Simulation summary

With PBEsol, we obtain for monoclinic ZrO2 (space group P21/c) a Debye temperature ΘD from the average sound velocity of 575.8 K. With r2SCAN, we obtain for AgCuSn2 (space group P-3m1) a density of states within about 0.2 eV of the Fermi energy of 0.332 states/eV per atom, a mean carrier speed at the Fermi energy of 10.72 10⁵ m/s, a shear modulus (VRH average) of 29.58 GPa, a VRH Young's modulus of 78.45 GPa, an elastic tensor component C11 of 112.6 GPa and an elastic tensor component C12 of 65.17 GPa. When unstrained ScS (Fm-3m) is measured, the volume is 17.23 Å³/atom (diffraction). With r2SCAN, we obtain for rock-salt ScS (space group Fm-3m) (+2.4% uniaxial strain along [001]) a volume of 18.0 Å^3/atom. Experimentally, InP (zincblende, F-43m) has a highest zone-centre phonon of 308.2 cm⁻¹ (4.2 K, quoted from earlier work). With PBEsol, we obtain for wurtzite indium phosphide (remark: without LO-TO splitting) a maximum zone-center phonon frequency (no LO-TO splitting) of 326 cm-1. In experiments on unstrained Na3Sb (P63/mmc), the volume is 29.48 Å³/atom (diffraction). Calculations on hexagonal sodium antimonide (under biaxial strain of +2% in the (0001) plane) with r2SCAN yield a volume of 30.1 Å^3/atom. With PET-OMAD-S (machine-learned potential), we obtain for Hf2ZrC2N (space group P3m1) a lowest zone-center optical phonon frequency (negative if imaginary) of 112.8 cm-1. With r2SCAN, we obtain for hexagonal SnCu2Sb (space group P-6m2) a resistivity ρ at 300 K of 10.3 micro-ohm cm. With PBEsol on HSE06 bands + SOC, we obtain for trigonal ordered Ga0.5Al0.5P (space group P3m1) (ε_[0001] = -2%, uniaxial) a direction-averaged μe at 300 K of 196.7 cm2/V·s, an electron mobility along the stress direction at 300 K of 87.20 cm2/V·s, a mean transverse electron mobility (⊥ to the loading axis, 300 K) of 251.4 cm2/V·s, a directionally averaged hole mobility at 300 K of 148.4 cm2/V·s, a 300 K mobility of holes in the loading direction of 172.1 cm2/V·s and a mean transverse hole mobility μh (⊥ loading axis, T = 300 K) of 136.7 cm2/V·s. With r2SCAN, we obtain for hexagonal ZrWC2 (space group P-6m2) an in-plane ρ0 × λ (⊥ c) of 37.88 10⁻¹⁶ Ω m², a ρ × λ parallel to the c axis of 16.74 10⁻¹⁶ Ω m², a Poisson's ratio (Hill) of 0.281, an isotropic aggregate VP of 6.838 km s⁻¹, an isotropic aggregate VS of 3.776 km s⁻¹ and a Debye temperature ΘD from the average sound velocity of 556.7 K. Calculations on Li2PdIn (space group F-43m) with PBEsol yield a calculated density of 6.232 g cm⁻³, a mean distance to the closest neighbouring atom of 2.730 Å, a unit cell dimension a of 6.304 Å and an average nearest-neighbor distance at the 8-coordinate In site of 2.730 Å. Experiment gives Sc3InN (Pm-3m) a volume of 17.60 Å³/atom (diffraction). With PBEsol, we obtain for antiperovskite Sc3InN (space group Pm-3m) a volume of 17.2 Å^3/atom. As measured, C (Fd-3m) has a smallest direct gap of 7.3 eV (ultraviolet reflectance with Kramers-Kronig analysis). Calculations on cubic diamond (carbon) with PBE yield a calculated minimum direct band gap of 5.585 eV. With PET-OMAD-S (machine-learned potential), we obtain for NbP (space group I41md) (at 12 GPa) a volume of 14.7 Å^3/atom. Calculations on trigonal ordered Sc0.5In0.5N (space group P3m1) with PET-OMat-S (machine-learned potential) yield an enthalpy of formation of -0.85 eV/atom. Calculations on tetragonal AlBP2 (space group P-4m2) with PET-OMAD-S (machine-learned potential) yield a volume of 15.7 Å^3/atom. With SevenNet-l3i5 (machine-learned potential), we obtain for rhombohedral W3Nb2 (space group R-3m) a volume of 16.8 Å^3/atom.